First-principles data

Compound; Space group; Method; Average volume per atom [Å³/atom]; observed
tetragonal ZnCoLa2Te; P4/mmm; r2SCAN+rVV10; 25.0; -
monoclinic RbCsSiTeSe2; C2/m; r2SCAN+rVV10; 36.7; -
monoclinic PuY2K3Se6; C2/m; r2SCAN+rVV10; 29.1; -
orthorhombic Ga3La3Si2; Cmcm; r2SCAN; 24.2; -
monoclinic BePbGeO4; Cm; r2SCAN; 13.5; -
monoclinic InMgKI4; P21/m; r2SCAN+rVV10; 40.8; -
orthorhombic Ru5Mg2P3; Cmc21; r2SCAN; 13.8; -
triclinic rubidium dichromate; P-1; r2SCAN; 17.8; volume = 17.71 Å³/atom (293 K, diffraction)
K3CePu3Se8; R-3m; r2SCAN+rVV10; 31.6; -
hexagonal AuNiSr2P2; P-6m2; r2SCAN; 21.6; -
monoclinic PuMn3Ba4O12; C2/m; r2SCAN+U; 14.0; -
rhombohedral Rh3Ti2Mg2; R-3m; r2SCAN; 16.6; -
orthorhombic Sc5Sb; Cmmm; r2SCAN; 23.5; -
monoclinic ytterbium dioxide; C2/m; r2SCAN; 12.2; -
tetragonal Al2Pt9Cr; P4/mmm; r2SCAN; 14.8; -
monoclinic Pa3K4Si4O17; C2/m; r2SCAN; 17.4; -
CaAg2Al3; P6/mmm; r2SCAN; 19.2; -
triclinic Cu2NiV3P6O24; P1; r2SCAN+U; 11.8; -
CaPt6Al12; R-3m; r2SCAN; 17.0; -
triclinic C16H15Br3S2; P-1; r2SCAN+rVV10; 11.6; -
tetragonal ordered Ba0.25Sr0.75MoO3; P4/nmm; r2SCAN+U; 13.2; -
hexagonal PuLaH2Cl4; P-6m2; r2SCAN+rVV10; 21.8; -
C10H9Cl4N3Pt; P21/m; r2SCAN+rVV10; 11.8; -
monoclinic Zn2Ni4Sc3; C2/m; r2SCAN; 15.3; -
RbSrYCl6; P-31c; r2SCAN+rVV10; 33.7; -
LaPdSb2; P4/nmm; r2SCAN+rVV10; 25.6; -
CsAgCdO2; Cmme; r2SCAN; 21.2; -
YFe2In; Pmma; r2SCAN; 18.8; -
Na2Ni(C5O5)2·6H2O; P-1; r2SCAN+U+rVV10; 9.8; volume = 10.29 Å³/atom (295 K, diffraction)
RbAcCoO4; P21/m; r2SCAN+U; 19.1; -
tetragonal Fe2TaHf; P4/mmm; r2SCAN; 14.9; -
orthorhombic Ag5Pt5Ca2; Pmmm; r2SCAN; 19.2; -